DFT results

monoclinic Ti₃V₂N₄ (001) surface (C2/m), 6.2 Å thick
functional: DFT (r2SCAN)
DOS within ~0.2 eV of EF: 0.655 states/eV per atom

tetragonal Co₃Ni₄Al₇ (P4mm), Fe substitutional on Al (Fe_{Al}) (site 1 of 7), doped with 14.3% iron
functional: DFT (r2SCAN)
cell length a: 2.846 Å
lattice parameter c: 19.94 Å

cubic VCo (Pm3̄m)
functional: DFT-LDA
net magnetic moment μ: 0.90 μB per atom

tetragonal V₅Pt₄Ni (101) surface (P4/mmm), 5.3 Å thick
functional: BEEF-vdW
electron work function: 4.78 eV

hexagonal Au₅Ag (101̄0) surface (P6̄2m), 8.6 Å thick
functional: hybrid DFT (HSE06)
electron work function: 4.90 eV

tetragonal ScW (P4/nmm)
functional: MACE-MPA-0 (machine-learned potential)
volume: 19.4 Å^3/atom

trigonal Ba₂Sr₇ (P3̄m1), neutral Ba interstitial (Baᵢ), cell size N_atoms = 36
functional: HISS
DOS within ~0.4 eV of EF: 1.210 states/eV per atom

SrMgSn (Pnma), (001) surface, 8.7 Å film
functional: PBEsol+D3(BJ)
remark: doubtful: it includes the strain energy of another functional's geometry
specific surface energy: 1.11 J/m2

monoclinic Mg₂Zn₃S₄Se (Cm)
functional: DFT (PBEsol)
transverse sound velocity vt of the polycrystalline aggregate: 2.665 km s⁻¹
Debye temperature from elastic constants: 321.9 K

monoclinic Na₂NiPbO₄ (P2/m), neutral interstitial H (Hᵢ), cell size N_atoms = 32
functional: DFT (r2SCAN)
maximum change in position of a host atom: 0.326 Å

tetragonal Au₅Cu₄ (I4/mmm)
functional: DFT (PBEsol)
lowest zone-centre optic mode frequency (negative when imaginary): 52.81 cm-1

monoclinic In₅AlAs₃PSb₂ (Pm)
functional: DFT (r2SCAN)
average bond length from P to its 4 closest atoms: 2.593 Å
average bond length from As to its 4 closest atoms: 2.648 Å

trigonal CsLiTiF₆ (P312)
functional: DFT (PBEsol)
volume: 17.1 Å^3/atom
experiment: CsLiTiF6 (Pbcn): volume 15.73 Å³/atom (295 K, diffraction)

monoclinic ScIBr (P2₁/m), nanosheet, number of layers: 4
functional: mBEEF
remark: doubtful: the cells may differ in a second way, such as a distortion that only some of them made, so their differences needn't come from the stated change
DOS within ~0.2 eV of EF: 0.690 states/eV per atom

tetragonal ordered Ta₀.₅Nb₂.₅W (100) surface (I4/mmm), 9.1 Å thick
functional: DFT (r2SCAN)
mean distance to the closest neighbouring atom: 2.720 Å
film thickness (nucleus to nucleus): 6.787 Å
minimum distance between any two atoms: 2.671 Å

hexagonal Na₃LiB₄C₄ (P6̄m2)
functional: GAM
remark: doubtful: the cell and its end members may not have kept one structure
excess enthalpy over a mechanical mixture of P6̄m2 NaBC and P6̄m2 LiBC: 24.20 meV atom⁻¹